Computed values

When ordered Ta₀.₅Nb₀.₅N (Amm2) (Amm2 ordering, 42% unlike pairs) is calculated with r²SCAN (remark: doubtful: it includes the strain energy of another functional's geometry), the ΔEf is -1.30 eV atom⁻¹.
We ran r2SCAN+rVV10 on AlBAs₂ (Cmm2) (remark: doubtful: it includes the strain energy of another functional's geometry) and found that its ΔEf is 0.32 eV atom⁻¹.
When MoSeTe (P6̄m2) is calculated with r²SCAN (remark: doubtful: it includes the strain energy of another functional's geometry), the ΔEf is -0.49 eV atom⁻¹.
When AuCu₂AsS₄ (P4̄2m) is calculated with WC, the ΔEf is -0.06 eV atom⁻¹.
We ran SevenNet-l3i5+D3(BJ) (machine-learned potential) on InSbSe₂Te (R3m) and found that its ΔEf is -0.33 eV atom⁻¹.
When V₂Ta₃C₅ (C2/m) is calculated with r²SCAN, the ΔEf is -0.64 eV atom⁻¹.
We ran PBEsol on europium iron arsenide (EuFe₂As₂) (I4/mmm) and found that its ΔEf is -0.68 eV atom⁻¹.
When W₂CuPt (Pmm2) is calculated with PET-OMat-S (machine-learned potential), the ΔEf is 0.04 eV atom⁻¹.
We ran PBEsol on ordered In₀.₇₅Al₀.₂₅P (I2₁2₁2₁) and found that its ΔEf is -0.31 eV atom⁻¹.
When KLiNb₂O₆ (R3) is calculated with PBEsol (remark: doubtful: it includes the strain energy of another functional's geometry), the ΔEf is -2.57 eV atom⁻¹.
We ran PBE+D3(BJ) on GeSSe (P3m1) and found that its ΔEf is -0.26 eV atom⁻¹.
When Ag3AuCl4 (P-43m) is calculated with PBE, the ΔEf is -0.32 eV atom⁻¹.
We ran r²SCAN on Cu₃In₂AlO₆ (C2/m) (remark: doubtful: it includes the strain energy of another functional's geometry) and found that its ΔEf is -1.57 eV atom⁻¹.
When BaPbZr₂O₆ (Amm2) is calculated with r²SCAN (remark: doubtful: it includes the strain energy of another functional's geometry), the ΔEf is -3.15 eV atom⁻¹.
We ran PBE on ordered SnS₀.₅Se₁.₅ (P3̄m1) (remark: doubtful: it includes the strain energy of another functional's geometry) and found that its ΔEf is -0.10 eV atom⁻¹.
We ran LDA on MnPBr (Pca2₁) (moments aligned ferromagnetically) (remark: doubtful) and found that its ΔEf is -0.27 eV atom⁻¹.
We ran PBEsol on AuAg₃Sn₄ (Pmma) and found that its ΔEf is -0.06 eV atom⁻¹.
When PbCdSSe (P3m1) is calculated with PET-MAD-S 1.6 (machine-learned potential), the ΔEf is -0.65 eV atom⁻¹.
When InGaPAs (R3m) is calculated with PBE, the ΔEf is -0.25 eV atom⁻¹.
We ran PBEsol on Si2GeSn (R3m) and found that its ΔEf is 0.10 eV atom⁻¹.
When Zr₂Au₃In₃ (Amm2) is calculated with r²SCAN (remark: doubtful: it includes the strain energy of another functional's geometry), the ΔEf is -0.39 eV atom⁻¹.
We ran LAK on AuAg (Pm3̄m) (remark: doubtful: it includes the strain energy of another functional's geometry) and found that its ΔEf is -0.04 eV atom⁻¹. Experiment gives Ag0.5Au0.5 (alloy, Fm-3m) a formation enthalpy of -0.95 kcal/mol (solid solution).
When HgO (Imm2) is calculated with PBE+D4, the ΔEf is -0.22 eV atom⁻¹. When HgO (montroydite, Pnma) is measured, the formation enthalpy is -21.71 kcal/mol, or -0.4707 eV/atom (red form).
We ran PBE on Ni₃Sb (Pm3̄m) and found that its ΔEf is -0.14 eV atom⁻¹. In the lab, Ni3Sb (δ, Pmmn) shows a formation enthalpy of -75.3 kJ/mol.
We ran PBE on HfCrNi₂B₂ (P6̄2m) and found that its ΔEf is -0.47 eV atom⁻¹.
We ran r²SCAN on MgZnFe₂F₁₀ (C2) (remark: not the ground state) and found that its ΔEf is -2.81 eV atom⁻¹.
We ran PBEsol on V₂WP₃ (P6̄2c) and found that its ΔEf is -0.80 eV atom⁻¹.
When SnWS₄ (Imma) is calculated with r²SCAN (remark: doubtful: it includes the strain energy of another functional's geometry), the ΔEf is -0.51 eV atom⁻¹.
When Hg₂SnSe₄ (I4̄) is calculated with RPBE, the ΔEf is -0.36 eV atom⁻¹.
We ran vdW-DF on CaSi2 (Fm-3m) and found that its ΔEf is 0.39 eV atom⁻¹. Experimentally, CaSi2 (R-3m) has a formation enthalpy of -113 kJ/mol (give or take 0.017, at 298 K, from vapour pressures by Knudsen effusion).
We ran PET-MAD-S 1.6 (machine-learned potential) on Si2CN (R-3m) and found that its ΔEf is 0.30 eV atom⁻¹.
We ran PET-OMat-S (machine-learned potential) on TiTaNbCo₉ (P4mm) and found that its ΔEf is -0.22 eV atom⁻¹.